When zinc-blende AlN is calculated with DFT-PBEsol, the average volume per atom is 10.5 Å^3/atom. Measurements on AlN (P63mc) find a volume of 10.43 Å³/atom (diffraction).
We ran DFT-PBE on Pb substituting for Al in V3Al (Pm-3n) (1 in 8) (remark: doubtful) and found that its electronic density of states near the Fermi level (within about 0.4 eV) is 1.453 states/eV per atom.
When a sheet of ZrPtSb2Br2 (Pm) (2 layers) is calculated with DFT-PBE (remark: doubtful: the cells may differ in a second way, such as a distortion that only some of them made, so their differences needn't come from the stated change), the E_vac − EF is 4.71 eV.
When TiNb2CN2 (I4mm, No. 107) is calculated with DFT-PBE, the electronic density of states near the Fermi level (within about 0.4 eV) is 0.417 states/eV per atom.
We ran PET-MAD-S 1.6 (machine-learned potential) on a neutral antimony-site vacancy (V_Sb) in LiSb (P4/mmm, No. 123) (32-atom supercell, Li-rich conditions) and found that its formation energy is -0.40 eV.
We ran PBE+D3(BJ) on Sb substituting for Te in PtTe (R-3m) (7.14% Sb) and found that its lattice parameter a is 3.965 angstrom, its c-axis length is 19.63 angstrom, its mean dopant-site bond length (CN = 3) is 2.611 angstrom and its volume change per atom is -0.151 %.
When HfTaSe4 (P2/m, No. 10) is calculated with DFT-PBEsol (remark: doubtful: it includes the strain energy of another functional's geometry), the E_f is -1.05 eV atom⁻¹.
When the (1 0 0) Ni2Si surface (Pnma, No. 62) (7.5-Å-thick slab) is calculated with DFT-r2SCAN, the E_vac − EF is 4.71 eV. In experiments on Ni2Si (Pnma), the work function is 4.94 eV.
We ran DFT-PBEsol on MgPb4Se3Te2 (Cm) (remark: doubtful: it includes the strain energy of another functional's geometry) and found that its E_f is -0.54 eV atom⁻¹.
When S substituting for Br (site 2 of 2) in Cs2SnBr3I3 (Fmm2) (1 in 12) is calculated with DFT-PBE, the mean separation between the doped site and its nearest neighbour (NN) is 2.477 angstrom and the volume change per atom is 1.541 %.
We ran DFT (LDA) on a neutral titanium-site vacancy (V_Ti) (site 2 of 3) in Ti6InAlC2 (P4/mmm, No. 123) (30 atoms/cell) (remark: doubtful: the average over energy may be far from the value at the Fermi level itself, and can even change the other way) and found that its electronic density of states near the Fermi level (within about 0.4 eV) is 0.658 states/eV per atom.
When a neutral bromine-site vacancy (v_Br) in VBrCl (Cm, No. 8) (36 atoms/cell) is calculated with r2SCAN+D3(BJ), the total magnetization of the cell is 1 μ_B and the largest single-site spin moment (m_max) is 2.508 μ_B.
When HgO (P3221) (under -0.75% of biaxial strain in the (0001) plane) is calculated with PBE+D3(BJ), the theoretical widest band gap in the vicinity of the Fermi level is 1.173 eV and the theoretical energy gap between occupied and unoccupied states is 1.173 eV. When unstrained HgO (Pnma) is measured, the band gap is 1.9 eV (powder).
We ran SCAN on the (1 1 0) surface of clausthalite (PbSe) (6.6-Å-thick slab) and found that its E_vac − EF is 4.54 eV.
When substitutional germanium on the arsenic site (Ge_As) in CdAs2 (I4_122, No. 98) (doped with 6.25% germanium and biaxially strained by +1% in the (001) plane) is calculated with DFT-PBEsol, the lattice parameter a is 8.023 angstrom, the c-axis length is 4.646 angstrom, the mean dopant-site bond length (CN = 4) is 2.556 angstrom and the volume change per atom is -0.028 %.
When InGaAlP3 (P3m1, No. 156) is calculated with HSE06@PBE, the theoretical widest band gap in the vicinity of the Fermi level is 1.690 eV and the theoretical energy gap between occupied and unoccupied states is 1.690 eV.
When the (1 1 1) L12 TaCo3 surface (8.3-Å-thick slab) is calculated with DFT-PBEsol, the E_vac − EF is 5.00 eV.
We ran DFT-HSE06 on a 2D form of PbCdTe2 (P6_3mc, No. 186) (layer count 1) and found that its theoretical band gap is 0.34 eV.
We ran DFT-r2SCAN on a neutral C vacancy (next to 2 Ta and 4 Ti) in TiTaC (Imma) (24-atom cell, from the pure elements) and found that its formation energy is 2.82 eV.
When orthorhombic RhGe is calculated with DFT-PBE (remark: doubtful: it includes the strain energy of another functional's geometry), the E_f is -0.53 eV atom⁻¹. Measurements on it find a formation enthalpy of -113.8 kJ/mol, or -0.5897 eV/atom (direct synthesis calorimetry).
We ran DFT-PBE on a neutral Be vacancy in BeSe (P63mc) (under -3% of biaxial strain in the (0001) plane, 36-atom cell) and found that its theoretical widest band gap in the vicinity of the Fermi level is 2.627 eV and its theoretical energy gap between occupied and unoccupied states is 0.000 eV. When undoped BeSe (F-43m) is measured, the band gap is 4.2 eV.
We ran DFT-PBEsol on a neutral carbon-site vacancy (V_C) (next to 1 Mo and 3 Si) in MoSiC2 (P6_3mc, No. 186) (32 atoms/cell) and found that its electronic density of states near the Fermi level (within about 0.4 eV) is 0.482 states/eV per atom.
When a neutral sulfur-site vacancy (V_S) (site 2 of 3) in Na6S5O (P31m, No. 157) (36-atom simulation cell, with respect to the elemental phases) is calculated with r2SCAN+D3(BJ)-ATM, the formation energy is 0.51 eV.
When Ta4NbVN6 (P3, No. 143) is calculated with DFT-PBEsol, the average volume per atom is 10.9 Å^3/atom.